DFT results

calcium tin telluride CaSn₂Te₃ (space group P-3m1), (10-10) facet, film thickness 3.9 Å by HSE06 -> VBM depth below vacuum 5.0 eV
tin selenide SnSe (space group P2₁/m), two-dimensional crystal, 2 monolayers by LDA (remark: doubtful: the cells may differ in a second way, such as a distortion that only some of them made, so their differences needn't come from the stated change) -> VBM depth below vacuum 4.5 eV; vs experiment: SnSe (orthorhombic (GeS-type, Pnma)): ionisation energy = 4.92 eV ((100) face, XPS secondary cut-off)
Ni2PtF8, (001) film, about 8 Å thick (on the ordered crystal's own axes), with H for the outermost F by r²SCAN -> VBM depth below vacuum 6.5 eV
CaNbO4 (space group P-1), (110) surface, 11.2 Å film by HSE06 -> VBM depth below vacuum 7.0 eV
CsAuSe3 (space group C2/c), (001) surface, 10.6 Å film by HISS+SOC -> VBM depth below vacuum 5.8 eV
ordered Hf₀.₆Zr₀.₄Se₂, two-dimensional crystal by optB86b-vdW -> VBM depth below vacuum 5.6 eV
Sc2Ga3AlN6 (space group C2/m), (100) surface, 13.6 Å film by r2SCAN+SOC -> VBM depth below vacuum 4.3 eV
ordered CdS₀.₂Se₀.₈ (space group I-4m2), (100) facet, film thickness 8.5 Å by r²SCAN -> VBM depth below vacuum 6.0 eV
ordered PbS₀.₂Se₀.₈ (space group I4/m), (001) facet, film thickness 12.1 Å by PBEsol -> VBM depth below vacuum 4.5 eV
barium zinc titanium selenide BaZnTiSe₄, film, in (100) orientation,, ~12 Å thick, indexed on the ordered crystal's axes, outermost Se replaced by Te by HSE06 -> VBM depth below vacuum 6.2 eV
Ge1 O6 Pd2, N dopant on an O site (next to 2 Ge and 1 Pd) in a sheet, 1 out of 30 by r²SCAN (remark: doubtful) -> VBM depth below vacuum 8.2 eV
Cl2 F2 La2 Se1 (space group R-3m), two-dimensional crystal, 2 monolayers by r2SCAN+rVV10 -> VBM depth below vacuum 7.0 eV